At the r2SCAN+D3(BJ) level, wurtzite GaSb (P63mc) shows a bulk modulus of 57 GPa. Experiment gives GaSb (beta-Sn type) a bulk modulus of 58.8 GPa (high-pressure phase, extrapolated to zero pressure, EDXD). At the rSCAN level, diamond cubic Si (Fd3̄m) shows a bulk modulus of 97 GPa. Experiment gives it a bulk modulus of 99.2 GPa. According to GGA-PBE, RhPtPb₄ (I422) has a bulk modulus of 77 GPa. At the MACE-MPA-0 (machine-learned potential) level, ZrNbSi₂ (Pm) shows a bulk modulus of 170 GPa. According to GGA-PBEsol, BaBi₂Pb (P4/mmm) has a bulk modulus of 43 GPa. According to LDA, trigonal Te has a bulk modulus of 41 GPa. In the lab, it shows a bulk modulus of 23 GPa (measurement temperature between 1 and 300 K). According to GGA-PBE, Ir3Pt (Pm-3m) has a bulk modulus of 314 GPa. At the SevenNet-l3i5 (machine-learned potential) level, Eu₃In₂O₅F₂ (I4/mmm) shows a bulk modulus of 106 GPa. According to PET-OMat-S (machine-learned potential), Sc₄Al₃Ru (Im3̄m) has a bulk modulus of 93 GPa. At the PBE+D3(BJ) level, BiI₃ (P3̄1m) shows a bulk modulus of 11 GPa. Measurements on BiI3 (trigonal BiI3-type (hR24), R-3) find a bulk modulus of 11.7 GPa (high-pressure powder XRD). At the PET-MAD-S 1.6 (machine-learned potential) level, Cd2Ag3In3 (P-6m2) shows a bulk modulus of 60 GPa. At the PET-MAD-S 1.6 (machine-learned potential) level, hexagonal ZnS shows a bulk modulus of 75 GPa. Experiment gives it a bulk modulus of 76 GPa (single crystal). According to MACE-MPA-0 (machine-learned potential), SrMgPt₆O₈ (Pm3̄) has a bulk modulus of 177 GPa. According to PET-OMat-S (machine-learned potential), MoSTe (F4̄3m) has a bulk modulus of 64 GPa. According to MACE-MPA-0 (machine-learned potential), Cs₂OsCl₃Br₃ (Fmm2) has a bulk modulus of 8 GPa. At the rev-vdW-DF2 level, B2 ScCu shows a bulk modulus of 94 GPa.